First-principles data

Calculations on ORhSe in F$\bar{4}$3m with r2SCAN+rVV10 yield a density of 6.48 g/cm³, an energy above competing phases of 311 meV/atom, a cohesive energy of 4.24 eV/atom and a states at Fermi level of 0.72 per eV per atom.
Calculations on As$_{2}$Nb$_{3}$Rh$_{2}$ in C2/m with r2SCAN+rVV10 yield a density of 9.56 g/cm³, an energy above competing phases of 86 meV/atom, a cohesive energy of 6.06 eV/atom and a states at Fermi level of 0.43 per eV per atom.
With r2SCAN+U, we obtain for perovskite F$_{3}$MnRb in Pm$\bar{3}$m a shear modulus of 34 GPa and a Young's modulus of 87 GPa. As measured, it has a shear modulus of 34 GPa (cubic perovskite).
Calculations on orthorhombic BaSi2 in Pnma with r2SCAN+rVV10 yield a formation energy of -0.47 eV/atom. When it is measured, the formation enthalpy is -36.6 kcal/mol (298 K).
With GGA-PBEsol, we obtain for Ac$_{2}$CoN$_{2}$ in I4/mmm a formation energy of -0.92 eV/atom.
Calculations on GdS2 in P21/c with HSE06 hybrid DFT yield a computed least direct gap of 1.89 eV.
With r2SCAN+rVV10, we obtain for NbS$_{5}$W in Pm a formation energy of -0.89 eV/atom.
With r2SCAN meta-GGA, we obtain for Ca4C3 in P-1 a formation energy of -0.12 eV/atom.
Calculations on CuF$_{5}$Mo in C2/c with r2SCAN+U yield a bulk modulus of 49 GPa.
Calculations on Ir$_{2}$Sc in P6$_{3}$/mmc with r2SCAN meta-GGA yield a formation energy of -0.85 eV/atom. When Ir2Sc (Fd-3m) is measured, the formation enthalpy is -199 kJ/mol (by direct synthesis calorimetry).
Calculations on Rh$_{2}$Ti$_{3}$ in P4/mmm with r2SCAN meta-GGA yield a formation energy of -0.66 eV/atom.
With r2SCAN meta-GGA, we obtain for ScIn3O6 in C2 a volume of 12.8 Å³/atom.
With r2SCAN+U, we obtain for brownmillerite-type Ca$_{2}$Fe$_{2}$O$_{5}$ a largest altermagnetic splitting of 0.03 eV, a mean altermagnetic splitting of 0.007 eV and a lead of the best altermagnetic order over the best other of 44.4 meV per magnetic atom.
With r2SCAN+D4, we obtain for BrSb$_{2}$Se in R$\bar{3}$m a magnetic moment of 0.00 μB/atom.
Calculations on Cu2VO5 in Pnnm with r2SCAN+U yield a largest atomic moment of 0.67 μB.
Calculations on As$_{3}$Cu$_{2}$SrTa in P$\bar{4}$m2 with r2SCAN meta-GGA yield a density of 7.21 g/cm³, an energy above competing phases of 268 meV/atom, a cohesive energy of 4.10 eV/atom and a states at Fermi level of 0.57 per eV per atom.
With HSE06 hybrid DFT, we obtain for CaCr$_{2}$O$_{4}$ in Pmma a largest atomic moment of 2.44 μB, a magnetisation of 0.00 T and a lead of parallel spins over the best other order of -49 meV per magnetic atom. As measured, CaCr2O4 (Pnma) has an ordered moment of 2.88 μB (for Cr, 1.5 K, neutron powder diffraction).
With r2SCAN meta-GGA, we obtain for the (100) face of Co$_{6}$ScTa in Fm$\bar{3}$m a surface energy of 2.14 J/m2.
With r2SCAN meta-GGA, we obtain for FeMnRu$_{4}$Sn$_{2}$ in P4/mmm a bulk modulus of 210 GPa.
With r2SCAN meta-GGA, we obtain for CdN$_{2}$Ti in Pna2$_{1}$ a volume of 13.9 Å³/atom.
Calculations on the (010) surface of KSbTe2 in C2/c with r2SCAN+rVV10 yield a surface energy of 0.24 J/m2.
With PBEsol+DMFT at 600 K with a fixed double counting, we obtain for Al$_{7}$Cu$_{6}$PdSe$_{14}$ in P$\bar{4}$m2 (double counting: fixed, bands: pbesol, kelvin: 600) a magnetic ions' share of the states at the poorer edge of the gap by DMFT, taken as 0 if there is no gap or a wide band sets it of 0.00 %.
With PBEsol+DMFT at 600 K with a fixed double counting, paramagnetic, we obtain for CuNi$_{4}$Pd$_{5}$ in P4/m (double counting: fixed, bands: pbesol, kelvin: 600) a paramagnet's gap by DMFT of 0.0 eV, a mass enhancement by DMFT of 2.11, an electronic heat capacity coefficient γ by DMFT, per formula unit of 123.5 mJ/(mol K²), a paramagnet's largest lasting local moment along one axis by DMFT of 0.58 μB and a largest instantaneous local moment along one axis by DMFT of 1.06 μB.
Calculations on the (0001) face of trigonal Ge$_{2}$Sb$_{2}$Te$_{5}$ with r2SCAN+D4 yield an ionization potential of 5.13 eV.
With r2SCAN meta-GGA, we obtain for Ho2ScGe2 in P4/mbm a formation energy of -0.93 eV/atom.
With r2SCAN+U, we obtain for Tl2NiGeO5 in P21 a largest atomic moment of 1.67 μB, a magnetisation of 0.00 T and a lead of parallel spins over the best other order of -5 meV per magnetic atom.
Calculations on GaN$_{5}$SiTi$_{2}$ in P$\bar{1}$ with r2SCAN meta-GGA yield a formation energy of -1.27 eV/atom.
With r2SCAN+rVV10, we obtain for Y2MgS4 in Cmmm a magnetic moment of 0.00 μB/atom.
With r2SCAN meta-GGA, we obtain for GeNiTi half-Heusler a magnetic moment of 0.00 μB/atom.
With r2SCAN meta-GGA, we obtain for HfO$_{6}$Pd$_{2}$ in Pmn2$_{1}$ a computed least direct gap of 1.03 eV.
With r2SCAN meta-GGA, we obtain for the (101) face of FeGa in Pnma a surface energy of 1.19 J/m2.
Calculations on Rb2HgSnTe4 in I-42m with G0W0 with spin-orbit coupling yield a computed band gap of 1.39 eV.